First-principles data

HSE06 predicts that HgZn3SeTe3 in P3m1, trigonal has a volume of 29.0 Å³/atom. PBEsol predicts that Zr3CdC in Pm-3m has a volume of 18.5 Å³/atom. HSE06 gives MgLa2TiO6 in R-3, rhombohedral a volume of 12.1 Å³/atom. As measured, MgLa2TiO6 (P21/c) has a volume of 12.10 Å³/atom (diffraction). AM05 gives Hf3Si2 in P4/mbm, tetragonal ((110) in-plane biaxial strain of -3%) a volume of 16.8 Å³/atom. PET-MAD-S 1.6 (machine-learned potential) gives YLa2Al2 in Cmmm, orthorhombic (remark: doubtful: it relaxed to a cell whose proportions differ from the given one's by over 8%) a volume of 29.5 Å³/atom. r2SCAN predicts that Sn2O in P-3m1 has a volume of 19.7 Å³/atom. PET-MAD-S 1.6+D3(BJ) (machine-learned potential) predicts that BSe in R-3m (+0.8% biaxial strain in the (0001) plane) has a volume of 15.8 Å³/atom. vdW-DF2 predicts that CdZn5S6 in R3m has a volume of 22.6 Å³/atom.